| Formula | Symmetry | experiment | Functional | Remark | Result |
|---|---|---|---|---|---|
| monoclinic Ba₆La₂Fe₄O₁₅ | Cc, no. 9 | - | DFT (r2SCAN) | the magnetic order is undecided | maximum atomic magnetic moment μ_max 3.71 Bohr magnetons; magnetic polarization J 0.27 T; FM stabilisation energy against the most favourable competing order -77 meV per magnetic atom |
| trigonal Sc₂O | P3̄m1, no. 164 | - | DFT (r2SCAN) | - | maximum atomic magnetic moment μ_max 0.27 Bohr magnetons; magnetic polarization J 0.00 T; magnitude of the spin polarisation P at the Fermi energy 0.00 %; FM stabilisation energy against the most favourable competing order -40 meV per magnetic atom |
| hexagonal Fe₆Ga₂B | P6̄2m, no. 189 | - | DFT (r2SCAN) | - | maximum atomic magnetic moment μ_max 2.71 Bohr magnetons; magnetic polarization J 1.68 T; magnitude of the spin polarisation P at the Fermi energy 71 %; FM stabilisation energy against the most favourable competing order 42 meV per magnetic atom |
| tetragonal Ti₂NiAl | I4/mmm, no. 139 | - | DFT (r2SCAN) | - | maximum atomic magnetic moment μ_max 0.66 Bohr magnetons; magnetic polarization J 0.00 T; magnitude of the spin polarisation P at the Fermi energy 0.00 %; FM stabilisation energy against the most favourable competing order -22 meV per magnetic atom |
| monoclinic Sr₂ScRuO₆ | C2/m, no. 12 | Sr2ScRuO6 (P21/c): ordered moment 1.97 μB (for Ru, 3 K, neutron powder diffraction) | r2SCAN+rVV10 | - | maximum atomic magnetic moment μ_max 1.53 Bohr magnetons; magnetic polarization J 0.00 T; FM stabilisation energy against the most favourable competing order -65 meV per magnetic atom |
| double perovskite Tb₂NiMnO₆ | - | - | r2SCAN+U | 4f moments left out | maximum atomic magnetic moment μ_max 2.71 Bohr magnetons; magnetic polarization J 0.53 T; FM stabilisation energy against the most favourable competing order 15 meV per magnetic atom |
| cubic Ti₆PdGe | Pm3̄, no. 200 | - | DFT (r2SCAN) | the magnetic order is undecided | maximum atomic magnetic moment μ_max 0.06 Bohr magnetons; magnetic polarization J 0.05 T; magnitude of the spin polarisation P at the Fermi energy 14 %; FM stabilisation energy against the most favourable competing order 1 meV per magnetic atom |
| Tl16Hg7TaTe16 | P1 | - | r2SCAN+rVV10 | - | maximum atomic magnetic moment μ_max 0.39 Bohr magnetons; magnetic polarization J 0.00 T; FM stabilisation energy against the most favourable competing order -11 meV per magnetic atom |
| Sr7MnRu8F48 | P1 | - | DFT (r2SCAN) | the magnetic order is undecided | maximum atomic magnetic moment μ_max 4.21 Bohr magnetons; magnetic polarization J 0.15 T; FM stabilisation energy against the most favourable competing order -1 meV per magnetic atom |
| tetragonal Pu₂Ni₂Sn | P4/mbm, no. 127 | - | DFT (r2SCAN) | - | maximum atomic magnetic moment μ_max 4.63 Bohr magnetons; magnetic polarization J 0.00 T; magnitude of the spin polarisation P at the Fermi energy 0.00 %; FM stabilisation energy against the most favourable competing order -29 meV per magnetic atom |
| orthorhombic FeBeB | Pnma, no. 62 | - | DFT (r2SCAN) | - | maximum atomic magnetic moment μ_max 2.12 Bohr magnetons; magnetic polarization J 0.00 T; magnitude of the spin polarisation P at the Fermi energy 0.00 %; FM stabilisation energy against the most favourable competing order -96 meV per magnetic atom |
| monoclinic MnGa₂I₈ | C2/m, no. 12 | - | r2SCAN+U+rVV10 | - | maximum atomic magnetic moment μ_max 4.62 Bohr magnetons; magnetic polarization J 0.00 T; FM stabilisation energy against the most favourable competing order -1 meV per magnetic atom |
| tetragonal Cs₄TlBr₆ | P4/mnc, no. 128 | - | r2SCAN+rVV10 | the magnetic order is undecided | maximum atomic magnetic moment μ_max 0.15 Bohr magnetons; magnetic polarization J 0.00 T; FM stabilisation energy against the most favourable competing order -2 meV per magnetic atom |
| orthorhombic K₂EuWO₄(PO₄) | Ibca, no. 73 | - | DFT (r2SCAN) | the magnetic order is undecided | maximum atomic magnetic moment μ_max 5.96 Bohr magnetons; magnetic polarization J 0.33 T; FM stabilisation energy against the most favourable competing order 0.0 meV per magnetic atom |
| monoclinic CuMg₂IrO₆ | P2₁/c, no. 14 | - | DFT (r2SCAN) | - | maximum atomic magnetic moment μ_max 0.89 Bohr magnetons; magnetic polarization J 0.00 T; magnitude of the spin polarisation P at the Fermi energy 0.00 %; FM stabilisation energy against the most favourable competing order -22 meV per magnetic atom |
| triclinic ScMo₇(P₂O₇)₈ | P1̄, no. 2 | - | r2SCAN+U | the magnetic order is undecided | maximum atomic magnetic moment μ_max 1.16 Bohr magnetons; magnetic polarization J 0.14 T; FM stabilisation energy against the most favourable competing order 0.0 meV per magnetic atom |